Computed values

CrB-type AlHf (b > c > a) was studied in GGA-PBEsol, where its lattice parameter a equals 3.216 Å, its b-axis lattice constant equals 10.794 Å and its unit-cell parameter c equals 4.262 Å. In experiments on it, a = 3.253, b = 10.831, c = 4.282 Å (quoted from Edshammar, on the paper's own axes).
sphalerite-structure Al0.67Sc0.33N:Gd (16.7 at.% of cations) (unstressed, disorder represented by a single Al24Sc16Gd8N48 quasirandom cell) was studied in r2SCAN+rVV10 (remark: not checked against measurements), where its lattice parameter a equals 4.684 Å.
Within GGA-PBEsol, polar orthorhombic (Pca21) Hf0.5Zr0.5O2 with Ga on 6.25% of the cation sites and compensating vacancies on 1.56% of the O sites ((111) epitaxial film, +1% biaxial strain, alloy modeled by one Hf15Zr15Ga2O63 SQS) (remark: not checked against measurements) is found to have a lattice parameter a of 5.262 Å, a unit-cell parameter b of 5.036 Å and a c lattice parameter of 5.064 Å.
Within r²SCAN, layered hexagonal (held flat) Al0.67Sc0.33N with Mg on 2.08% of the cation sites and Ti on 2.08% of the cation sites (stress-free, one quasi-random Al30Sc16TiMgN48 cell) (remark: not checked against measurements) is found to have a lattice parameter a of 3.443 Å and a c lattice parameter of 4.292 Å.